First-principles data

Calculations on AgCuI2 (F-43m) with r²SCAN+D4 yield an electron density-of-states effective mass of 0.19 m_0, a minimum energy separation to the next conduction band for states near the CBM of 1.05 eV, a lightest principal electron mass of 0.20 m_0, an electron effective mass in the heaviest direction of 0.20 m_0, an interband spacing to the next-higher band at the electron band edge of 1.12 eV and a hole density-of-states effective mass of 2.69 m_0. With DFT-r2SCAN, we obtain for Li2SrTa2O7 (I4/mmm) an electron density-of-states effective mass of 1.18 m_0, a lightest principal electron mass of 0.31 m_0, an interband spacing to the next-higher band at the electron band edge of 0.12 eV, a hole density-of-states effective mass of 3.59 m_0, a minimum eigenvalue of the hole effective-mass tensor of 2.18 m_0 and a highest hole effective mass in any crystal direction of 3.88 m_0. Calculations on Br6K2Pd (R-3) with r²SCAN+rVV10 yield an electron density-of-states effective mass of 1.155 m_0, a lightest principal electron mass of 0.53 m_0, an electron effective mass in the heaviest direction of 0.602 m_0, an interband spacing to the next-higher band at the electron band edge of 1.11 eV, a hole density-of-states effective mass of 4.791 m_0 and a minimum eigenvalue of the hole effective-mass tensor of 1.614 m_0. Calculations on Li2N2Th (P-3m1) with DFT-r2SCAN yield an electron density-of-states effective mass of 3.14 m_0, a lightest principal electron mass of 0.95 m_0, an electron effective mass in the heaviest direction of 1.00 m_0, an interband spacing to the next-higher band at the electron band edge of 1.76 eV, a hole density-of-states effective mass of 1.33 m_0 and a minimum eigenvalue of the hole effective-mass tensor of 0.84 m_0. With r²SCAN+rVV10, we obtain for CrCsI3 (C2/c) an electron density-of-states effective mass of 6.68 m_0, a lightest principal electron mass of 1.48 m_0, an interband spacing to the next-higher band at the electron band edge of 2.10 eV, a hole density-of-states effective mass of 4.23 m_0, a minimum eigenvalue of the hole effective-mass tensor of 2.39 m_0 and a highest hole effective mass in any crystal direction of 10.76 m_0. With DFT-r2SCAN, we obtain for LiTlO (Pmmn) an electron density-of-states effective mass of 0.99 m_0, a lightest principal electron mass of 0.22 m_0, an electron effective mass in the heaviest direction of 1.20 m_0, an interband spacing to the next-higher band at the electron band edge of 0.79 eV, a hole density-of-states effective mass of 3.35 m_0 and a minimum eigenvalue of the hole effective-mass tensor of 0.40 m_0. With DFT-r2SCAN, we obtain for alpha-SeSn (Pnma) an electron density-of-states effective mass of 0.44 m_0, a lightest principal electron mass of 0.16 m_0, an electron effective mass in the heaviest direction of 0.23 m_0, an interband spacing to the next-higher band at the electron band edge of 0.78 eV, a hole density-of-states effective mass of 0.58 m_0 and a minimum eigenvalue of the hole effective-mass tensor of 0.20 m_0. Measurements on SeSn (Pnma) find a hole mass of 0.2 m_e (orthorhombic Pnma (layered, black-phosphorus-like), Shubnikov-de Haas oscillations). With r²SCAN+rVV10, we obtain for PdRb2S2 (Immm) an electron density-of-states effective mass of 3.45 m_0, a lightest principal electron mass of 0.51 m_0, an electron effective mass in the heaviest direction of 12.79 m_0, an interband spacing to the next-higher band at the electron band edge of 2.95 eV, a hole density-of-states effective mass of 3.75 m_0 and a minimum eigenvalue of the hole effective-mass tensor of 0.74 m_0. Calculations on P2Se6Zn2 (P-1) with DFT-r2SCAN yield an electron density-of-states effective mass of 0.67 m_0, a lightest principal electron mass of 0.25 m_0, an electron effective mass in the heaviest direction of 0.97 m_0, an interband spacing to the next-higher band at the electron band edge of 0.47 eV, a hole density-of-states effective mass of 1.14 m_0 and a minimum eigenvalue of the hole effective-mass tensor of 0.76 m_0. Calculations on Li3MgSb3Zn2 (Imm2) with DFT-r2SCAN yield an electron density-of-states effective mass of 0.67 m_0, a lightest principal electron mass of 0.27 m_0, an electron effective mass in the heaviest direction of 0.36 m_0, an interband spacing to the next-higher band at the electron band edge of 0.26 eV, a hole density-of-states effective mass of 1.02 m_0 and a minimum eigenvalue of the hole effective-mass tensor of 0.33 m_0. Calculations on Zn2In2S5 (R3m) with r²SCAN+rVV10 yield an electron density-of-states effective mass of 0.17 m_0, a lightest principal electron mass of 0.18 m_0, an electron effective mass in the heaviest direction of 0.20 m_0, an interband spacing to the next-higher band at the electron band edge of 1.06 eV, a hole density-of-states effective mass of 2.18 m_0 and a minimum eigenvalue of the hole effective-mass tensor of 0.58 m_0. Calculations on monoclinic Cu2GeS3 (Cc) with r²SCAN+rVV10 yield an electron density-of-states effective mass of 0.14 m_0, a lightest principal electron mass of 0.13 m_0, an electron effective mass in the heaviest direction of 0.19 m_0, an interband spacing to the next-higher band at the electron band edge of 0.67 eV, a hole density-of-states effective mass of 1.47 m_0 and a minimum eigenvalue of the hole effective-mass tensor of 0.28 m_0. Calculations on BaCaTe2 (R-3m) with r²SCAN+rVV10 yield an electron density-of-states effective mass of 0.96 m_0, a lightest principal electron mass of 0.37 m_0, an electron effective mass in the heaviest direction of 0.38 m_0, an interband spacing to the next-higher band at the electron band edge of 2.53 eV, a hole density-of-states effective mass of 0.57 m_0 and a minimum eigenvalue of the hole effective-mass tensor of 0.45 m_0. Calculations on HNSi2Sr6 (P4/m) with DFT-r2SCAN yield an electron density-of-states effective mass of 0.84 m_0, a lightest principal electron mass of 0.33 m_0, an electron effective mass in the heaviest direction of 0.79 m_0, an interband spacing to the next-higher band at the electron band edge of 0.05 eV, a hole density-of-states effective mass of 0.79 m_0 and a minimum eigenvalue of the hole effective-mass tensor of 0.19 m_0. Calculations on BiCrS3 (R3c) with r²SCAN+rVV10 yield an electron density-of-states effective mass of 1.69 m_0, a lightest principal electron mass of 0.84 m_0, an electron effective mass in the heaviest direction of 0.90 m_0, an interband spacing to the next-higher band at the electron band edge of 0.44 eV, a hole density-of-states effective mass of 1.41 m_0 and a minimum eigenvalue of the hole effective-mass tensor of 0.71 m_0. With DFT-r2SCAN, we obtain for CaSnN2 (R-3m) an electron density-of-states effective mass of 0.209 m_0, a lightest principal electron mass of 0.209 m_0, an electron effective mass in the heaviest direction of 0.232 m_0, a minimum vertical separation between the two lowest conduction bands near the CBM of 2.30 eV, a hole density-of-states effective mass of 4.035 m_0 and a minimum eigenvalue of the hole effective-mass tensor of 0.745 m_0.